Computed values

| Compound | Space group | Case | Theory | Remark | Result | measured |
|---|---|---|---|---|---|---|
| Zn2Si2AsP3 | C2 | - | DFT-r2SCAN | - | C44 71.1 GPa; C55 50.3 GPa; C66 73.6 GPa; C15 -17.7 GPa; C25 2.3 GPa; C35 16.3 GPa | - |
| barium nickel platinum oxide (Ba2NiPtO6) | P-3m1, No. 164 | electron transport | r2SCAN+U + spin-orbit coupling | The undoped crystal's own electrons and holes change the coefficient by 10 μV/K or more up to 10¹⁸ per cm³ at 900 K, and the second set's often at heavier doping and lower temperature too. Those values hang on the gap, and on giving electrons and holes the same relaxation time. HSE06 gives these bands a gap of 2.47 eV | thermoelectric power at 600 K and a carrier density of 1e+18 cm⁻³ -752 uV/K; thermoelectric power at 600 K and a carrier density of 1e+19 cm⁻³ -554 uV/K; thermoelectric power at 600 K and a carrier density of 1e+20 cm⁻³ -356 uV/K; thermoelectric power at 600 K and a carrier density of 1e+21 cm⁻³ -164 uV/K | - |
| barium hafnium ruthenium oxide (Ba4HfRu3O12) | R-3m, No. 166 | - | DFT-r2SCAN | - | minimum ruthenium–oxygen bond distance d_min 1.99 angstrom; minimum hafnium–oxygen bond distance d_min 2.07 angstrom; minimum barium–oxygen bond distance d_min 2.82 angstrom | - |
| barium yttrium sulfide (Ba2YS3) | C2/m, No. 12 | - | r2SCAN+rVV10 | without LO-TO splitting | maximum zone-center phonon frequency (no LO-TO splitting) 264 cm^-1 | - |
| AlC3Nb4 MAX phase | - | - | DFT-r2SCAN | without LO-TO splitting | maximum zone-center phonon frequency (no LO-TO splitting) 663 cm^-1 | - |
| lanthanum aluminum hydride (LaAlH6) | R-3m, No. 166 | hole transport | HSE06 + spin-orbit coupling | - | thermoelectric power at room temperature and a carrier density of 1e+18 cm⁻³ 596 uV/K; thermoelectric power at room temperature and a carrier density of 1e+19 cm⁻³ 398 uV/K; thermoelectric power at room temperature and a carrier density of 1e+20 cm⁻³ 208 uV/K; thermoelectric power at room temperature and a carrier density of 1e+21 cm⁻³ 63 uV/K | - |
| Mg2CoH5 | P4/nmm | electrons | HSE06 + spin-orbit coupling | - | highest power factor normalised by the relaxation time at room temperature 7.8 ×10¹⁰ W/(m K² s); highest power factor normalised by the relaxation time at 600 K 22 ×10¹⁰ W/(m K² s); highest power factor normalised by the relaxation time at 900 K 40 ×10¹⁰ W/(m K² s) | - |
| orthorhombic Ba2O7P2 | - | - | DFT-r2SCAN | - | cell volume per atom 16.5 A^3/atom | volume 16.36 Å³/atom (296 K, diffraction) |